Simulation summary

Compound; Symmetry; System; Method; Remark; Result; expt.
orthorhombic Sb2Te5; Fdd2, No. 43; -; r²SCAN0; doubtful: it relaxed to a cell whose proportions differ from the given one's by over 8%; average volume per atom 45.1 Å3/atom; -
monoclinic silica; C2, No. 5; -1.6% isotropic strain within the (010) plane; SevenNet-0+D3(BJ) (machine-learned potential); without LO-TO splitting; maximum zone-center phonon frequency (no LO-TO splitting) 1173 1/cm; unstrained SiO2 (P42/mnm): highest zone-centre phonon = 966.2 cm⁻¹ (Raman)
Pb3CdSe3Te; R3m; -; GGA-PBEsol; -; electron effective mass 0.18 mₑ; -
Zr4AlC2As; P-6m2; on the lattice of Zr4SnC2As; HSE; -; electronic density of states near the Fermi level (within about 0.2 eV) 0.379 states/eV per atom; -
CoSnSi; P21/m; -; MACE-MPA-0 (machine-learned potential); -; average volume per atom 15.8 Å3/atom; -
cubic BaLaAuGa; F-43m, No. 216; -; HSE; -; "electronic density of states near the Fermi level (within about 0.2 eV) 0.649 states/eV per atom; mean Fermi velocity ⟨v_F⟩ 5.428 10⁵ m/s; Voigt–Reuss–Hill shear modulus 19.13 GPa; Hill Young's modulus E_H 50.03 GPa; C11 66.40 GPa; C12 31.82 GPa"; -
monoclinic Zn2HgSe2Te; Cm, No. 8; applied [100]–[010] shear of +2.25%; GGA-PBEsol; -; theoretical energy band gap 0.00 eV; -
orthorhombic Y2ScInN4; Cmmm, No. 65; pressurized to 2 GPa; HSE; -; theoretical energy band gap 1.90 eV; -
rhombohedral Al7P2As3N2; R3m, No. 160; -; r²SCAN; -; min. optical phonon freq. at Γ (imag. as negative) 48.06 1/cm; -
epsilon-Cu3Sn; Pmmn, No. 59; -1.2% isotropic strain within the (010) plane; r²SCAN; -; average volume per atom 13.9 Å3/atom; unstrained Cu3Sn (Pmmn): volume = 14.05 Å³/atom (diffraction)
hexagonal SnVTe4; P-6m2, No. 187; -; rVV10; -; net spin moment 0.16 μB per atom; -
Ti2TaMo3; Cmmm; -; r²SCAN; without LO-TO splitting; maximum zone-center phonon frequency (no LO-TO splitting) 255 1/cm; -